Simulation summary

compound  symmetry  case  functional  remark  result  expt.
Ba-Ag-Ga compound BaAgGa₆  No. 123  neutral N at an interstitial site, 32-atom supercell  DFT-HSE06  doubtful: the average over energy may be far from the value at the Fermi level itself, and can even change the other way  average DOS within approximately ±0.4 eV of the Fermi level 0.224 states/eV per atom  -
YAu2Ga2  I4/mmm  neutral Au interstitial, 25-atom cell  DFT (LDA)  -  average DOS within approximately ±0.4 eV of the Fermi level 0.389 states/eV per atom  -
NbMoCN  No. 187  neutral Nb-on-Mo antisite defect, 32-atom supercell  DFT-PBEsol  -  average DOS within approximately ±0.4 eV of the Fermi level 0.367 states/eV per atom  -
Hf-Fe-Al compound HfFe₄Al  No. 216  neutral Hf vacancy, 24-site supercell, all Δμ = 0 relative to the elemental phases  SCAN+rVV10  doubtful: it includes the strain energy of another functional's geometry  defect formation energy 4.2 eV  -
Zr₂Sn₃S₅Se₅  No. 156  I atom occupying a Se lattice site (site 5 of 5), 1/15 substitution  r2SCAN+D3(BJ)-ATM  doubtful  net magnetic moment of the simulation cell (spin only) 0.464 μB; highest spin magnetic moment among all atomic sites 0.084 μB  -
Li₆AsSb  No. 187  neutral Li vacancy (next to 3 Sb), 24-site supercell, all Δμ = 0 relative to the elemental phases  AM05  doubtful: it includes the strain energy of another functional's geometry  defect formation energy 1.4 eV  -
Sr₂TiO₃F₂  No. 129  vanadium atom occupying a Ti lattice site, doped with 12.5% vanadium  DFT-HSE06  -  calculated largest energy gap near the Fermi level 3.033 eV; calculated E_LUMO − E_HOMO 3.033 eV; net magnetic moment of the simulation cell (spin only) 1 μB; highest spin magnetic moment among all atomic sites 0.769 μB  undoped Sr2TiO3F2 (P4/nmm): band gap = 3.36 eV (powder, 295 K, diffuse reflectance)
MnRh5Cu2  I4/mmm  (100) surface, 7.5 Å film  DFT-PBEsol  -  average DOS within approximately ±0.2 eV of the Fermi level 1.299 states/eV per atom; spin polarisation in the vicinity of the Fermi level 26.75 %; highest spin magnetic moment among all atomic sites 3.452 μB  -
Au-Cu compound AuCu₄  No. 139  (110) surface plane, d_slab = 7.7 Å  DFT-PBEsol  -  workfunction 4.9 eV  -
Pt3Te2  R32  (10-10) surface, 7.8 Å film  DFT-r2SCAN  -  workfunction 4.7 eV  -
Cu₃TaSSe₃  No. 160  -  PET-OMat-S+D3(BJ) (machine-learned potential)  -  formation energy -0.5 eV atom⁻¹  -
Li₃H₃N₂  No. 6  neutral N vacancy (4-fold site), 32-atom supercell  TASK  -  net magnetic moment of the simulation cell (spin only) 1 μB; highest spin magnetic moment among all atomic sites 0.076 μB  -
Ti-Ru-Al compound TiRuAl₅  No. 123  neutral Ti vacancy, 28-atom supercell  r2SCAN+rVV10  -  average DOS within approximately ±0.4 eV of the Fermi level 0.364 states/eV per atom  -
Mo-Mn-Cr-Fe compound Mo₂Mn₂CrFe  No. 12  -  MS2  -  average DOS within approximately ±0.4 eV of the Fermi level 1.183 states/eV per atom  -
Ti-Cu-Rh-Pt compound Ti₆CuRhPt₄  No. 139  -  PET-OMAD-S (machine-learned potential)  -  K0 182 GPa  -
Ti3WGeSi7  P2  -  DFT-r2SCAN  -  a-axis lattice constant 4.760 Å; lattice parameter b 8.261 Å; unit cell dimension c 4.881 Å  -
scandium aluminum oxide (Sc₃AlO₆)  No. 12  neutral Al-on-Sc antisite defect (6-fold site), 40-site supercell, all Δμ = 0 relative to the elemental phases  r2SCAN+rVV10  doubtful: it includes the strain energy of another functional's geometry  defect formation energy 1.3 eV  -
Pt7Ag4  C2/m  -  DFT (LDA)  -  average DOS within approximately ±0.4 eV of the Fermi level 0.783 states/eV per atom  -
In4GaAl3N8  P3m1  Sn substituting for Al (site 3 of 3), 1 in 9  PET-OMat-S (machine-learned potential)  -  substitution energy 3.1 eV  -
barium indium oxide (Ba₄In₂O)  No. 141  (001) surface plane, d_slab = 22.8 Å  DFT-r2SCAN  -  workfunction 2.5 eV  -
CdSbSe2I  C2/m  -  rVV10+SOC  -  directionally averaged hole effective mass (harmonic mean) 0.721 m₀  -
Cs₄K₄TeSe₃  No. 107  -  GW (G₀W₀@r2SCAN)  -  calculated bandgap energy 3.6 eV  -
Na2LaReN4  C2  -  DFT-HSE06  -  lowest photon energy hν with α ≥ 10 μm⁻¹ 3.199 eV; R(589 nm) 19.34 %; index of refraction n for 589 nm light 2.570; extinction coefficient κ (λ = 589 nm) 0.000; index of refraction n for 193 nm light 2.128; extinction coefficient κ (λ = 193 nm) 1.118  -
NaZn₂AlSeS₃  No. 8  -  optB88-vdW  -  electron band mass 0.20 m₀  -
Au-Cu-In compound AuCu₃In  No. 74  -  DFT (LDA)  doubtful: it includes the strain energy of another functional's geometry  formation energy 0.0 eV atom⁻¹  -
AsSBr  No. 11  -  DD-r2SCANH  -  calculated bandgap energy 2.1 eV  AsSBr (phase not stated): band gap = 2.5 eV (thermal gap from conductivity, conductivity versus temperature)
Pt5NiCu4  P4/mmm  -  HSE12  -  calculated bandgap energy 0.0 eV  -
Mg2Pt9Sn  P4/mmm  neutral Pt vacancy (site 3 of 4), 24-atom cell, from the pure elements  DFT-r2SCAN  -  defect formation energy 2.0 eV  -
Ca-Cu compound Ca₄Cu  No. 9  Ag atom occupying a Cu lattice site, 1/6 substitution  DFT-r2SCAN  -  average DOS within approximately ±0.4 eV of the Fermi level 0.874 states/eV per atom  -
Y₂TeS  No. 160  Se atom occupying a Te lattice site, 1/13 substitution  HSEsol  doubtful: the average over energy may be far from the value at the Fermi level itself, and can even change the other way  average DOS within approximately ±0.4 eV of the Fermi level 0.237 states/eV per atom  -
indium tin antimonide (InSnSb)  No. 156  Mg atom occupying an In lattice site, 1/9 substitution  DFT-PBEsol  -  average DOS within approximately ±0.4 eV of the Fermi level 0.457 states/eV per atom  -
CaInO₂Cl  No. 12  -  DFT-PBEsol  -  ΘD (elastic) 281.6 K  -